1. (11-20) Ti6GaC surface in No. 148, 11.6 Å film: HSE06 hybrid DFT computed band gap 0.0 eV
2. (110) Hf4Pd surface in No. 139, 9.0 Å film: r2SCAN meta-GGA mean distance to the nearest neighbour 2.851 Å, distance between the film's outermost nuclei 6.649 Å, shortest distance between two atoms 2.709 Å
3. BaPdI4O12 in No. 1: HLE17 computed widest gap near the Fermi level 2.158 eV, computed gap between filled and empty levels 2.158 eV [observed: band gap 1.97 eV (UV-vis diffuse reflectance)]
4. Ti2TaGe2 in P4/mbm, (100) surface, 13.5 Å film: PET-OMAD-S (machine-learned potential) surface energy 2.4 J/m²
5. SbAsO3 in No. 14, two-dimensional structure, 1 layer: HSE06+D3 electron affinity 1.5 eV
6. (010) Zr4BTe4 surface in No. 12, 3.7 Å film: HSE06 hybrid DFT (remark: doubtful: it includes the strain energy of another functional's geometry) surface energy 0.9 J/m²
7. AgCu2Al in No. 59: EAM (force field) shear modulus (Hill average) 26.57 GPa, Young's modulus (Hill average) 73.72 GPa, Poisson's ratio (Hill average) 0.387, longitudinal speed of sound in a polycrystal 4.421 km/s, transverse speed of sound in a polycrystal 1.897 km/s, elastic Debye temperature 260.4 K
8. In4NPAs2 in No. 111, neutral N vacancy defect, 32-atom cell: DFT (PBEsol) density of states within about 0.4 eV of the Fermi level 0.156 states/eV per atom
9. Fe11Si in No. 12, Os-for-Fe substitution (site 1 of 5), 1 in 33: DFT (PBEsol) substitution energy 0.8 eV
10. Sr2MgCu3As4 in No. 115, Al-for-As substitution (site 2 of 3), 1 in 16: vdW-DF-cx density of states within about 0.4 eV of the Fermi level 0.189 states/eV per atom
11. Y2HfPt3Si4 in No. 115, neutral native Hf interstitial, 30-atom cell, from the pure elements: DFT-LDA (remark: doubtful: it includes the strain energy of another functional's geometry) formation energy 2.0 eV
12. (11-20) Al2BP2As surface in No. 156, 5.5 Å film: r2SCAN meta-GGA surface energy 1.0 J/m²